HSE06 hybrid DFT run on Cs2MgSnTe4 [I-42m], (100) surface, 4.5 Å film finished: mean distance to the nearest neighbour = 3.025 Å, distance between the film's outermost nuclei = 2.812 Å, shortest distance between two atoms = 2.769 Å
vdW-DF-cx run on tetragonal FeRu2HfC [P4/mmm, #123], neutral missing iron atom, 30-site supercell finished: density of states within about 0.4 eV of the Fermi level = 0.643 states/eV per atom, spin polarisation near the Fermi level = -11.25 %, net spin moment of the cell = 1.418 μB, largest spin moment on one atom = 0.504 μB
GGA-PBEsol run on cubic NbO [Pm-3m, #221], niobium-site silicon, 1 of 12 replaced (remark: doubtful) finished: substitution energy = 2.4 eV
GGA-PBEsol run on tetragonal AgDySb2 [P4/nmm, #129] finished: density of states within about 0.2 eV of the Fermi level = 1.972 states/eV per atom, spin polarisation near the Fermi level = -83.64 %, largest spin moment on one atom = 4.689 μB
EAM (force field) run on Ta8Pd [I4/mmm], (100) surface, 14.4 Å film finished: surface energy = 2.5 J/m²
PET-OMat-S (machine-learned potential) run on tetragonal InZn12 [I4/mmm, #139] (remark: doubtful: it relaxed to a cell whose proportions differ from the given one's by over 8%) finished: elastic constant C44 = 12.63 GPa, Poisson's ratio (Hill average) = 0.417
GGA-PBEsol run on monoclinic Hf15B3C2N10 [C2/m, #12], two dopants in close proximity finished: density of states within about 0.4 eV of the Fermi level = 0.225 states/eV per atom, interaction energy of the pair (negative for attraction) = 0.058 eV
HSE06 hybrid DFT run on orthorhombic AlPd5Pt2 [Pbam, #55], neutral antisite palladium on the aluminum sublattice, 32-site supercell finished: density of states within about 0.4 eV of the Fermi level = 0.793 states/eV per atom
rVV10 run on tetragonal Nb5Se2 [I4/mmm, #139] finished: density of states within about 0.2 eV of the Fermi level = 0.829 states/eV per atom
vdW-DF run on tetragonal Sn4AuPd [P4/mmm, #123], tin-site cadmium, 25% Cd substitution finished: density of states within about 0.4 eV of the Fermi level = 0.425 states/eV per atom
DFT-LDA run on La6NSe3S2 [C2/m] finished: density of states within about 0.4 eV of the Fermi level = 0.384 states/eV per atom
PET-OMat-S (machine-learned potential) run on trigonal Al2Zn3Cu4 [P-3m1, #164] (remark: without LO-TO splitting) finished: highest zone-center phonon = 274 cm⁻¹
GGA-PBEsol run on tetragonal NiTiHfSi2 [I-4m2, #119] finished: shear modulus (Hill average) = 48.62 GPa, Young's modulus (Hill average) = 132.2 GPa, elastic constant C11 = 203.3 GPa, elastic constant C12 = 136.6 GPa, elastic constant C13 = 121.4 GPa, elastic constant C33 = 255.6 GPa
r2SCAN meta-GGA run on tetragonal Ga3Ir4Mn [I4/mmm, #139], manganese-site magnesium, 1 of 4 replaced finished: density of states within about 0.4 eV of the Fermi level = 0.211 states/eV per atom, spin polarisation near the Fermi level = 43.32 %, net spin moment of the cell = 13.43 μB, largest spin moment on one atom = 3.943 μB
revM11 run on monoclinic ZnSr2TeO6 [C2/m, #12], oxygen-site nitrogen (5-fold site), 1 of 24 replaced finished: calculated widest gap near the Fermi level = 8.237 eV, calculated gap between filled and empty levels = 8.237 eV, net spin moment of the cell = 1 μB, largest spin moment on one atom = 0.575 μB; vs experimental value: undoped ZnSr2TeO6 (C2/m): band gap 4.14 eV (powder, 298 K, diffuse reflectance)
HISS run on tetragonal Ni2PtSc3 [P4/mmm, #123], (110) face, 9.0 Å thick film finished: calculated band gap = 0.0 eV